formula & symmetry & case & theory & remark & result & experimental value \\
\hline
Si$_{3}$CGe$_{2}$ & C222$_{1}$ & - & DFT (r2SCAN) & - & cell length a 5.184 Å; cell length b 15.17 Å; lattice parameter c 5.122 Å & - \\
TiCrC & P-62m & P substituting for C (9-fold site), 1 in 9 & DFT (PBEsol) & - & cell length a 5.915 Å; lattice parameter c 3.012 Å; average distance from the dopant site to its 9 nearest neighbors 2.404 Å; lattice volume change on a per-atom basis 2.837 % & - \\
TaMo3Se8 & Imm2 & Sc substituting for Mo (site 2 of 2), 1 in 6 & r2SCAN+D3(BJ) & - & cell length a 3.397 Å; cell length b 25.60 Å; lattice parameter c 5.889 Å; average distance from the dopant site to its 6 nearest neighbors 2.622 Å; lattice volume change on a per-atom basis 2.540 % & - \\
tetragonal SrCuO$_{2}$ & - & - & DFT (r2SCAN) & - & cell length a 3.907 Å; lattice parameter c 3.447 Å & a = 3.926, c = 3.432 Å (powder) \\
ZrRhGa & P-62m & Sc$_{Zr}$, 11.1% Sc doping & DFT (r2SCAN) & doubtful: the cells may differ in a second way, such as a distortion that only some of them made, so their differences needn't come from the stated change & cell length a 7.201 Å; lattice parameter c 3.377 Å; average distance from the dopant site to its 13 nearest neighbors 2.976 Å; lattice volume change on a per-atom basis -0.086 % & - \\
BaO6Cl2 & Fdd2 & S substituting for Cl, 1 in 8 & hybrid DFT (HSE06) & - & cell length a 11.95 Å; cell length b 13.40 Å; lattice parameter c 7.828 Å; average distance from the dopant site to its 3 nearest neighbors 1.469 Å; lattice volume change on a per-atom basis 0.450 % & - \\
hexagonal LiO & P63/mmc & Ca substituting for Li (site 1 of 2), 1 in 36 & DFT (r2SCAN) & - & cell length a 3.129 Å; lattice parameter c 7.768 Å; average distance from the dopant site to its 6 nearest neighbors 2.246 Å; lattice volume change on a per-atom basis 3.442 % & - \\
NbFe$_{2}$Pd$_{9}$ & P4/mmm & - & DFT (PBEsol) & not the ground state & cell length a 3.863 Å; lattice parameter c 11.57 Å & - \\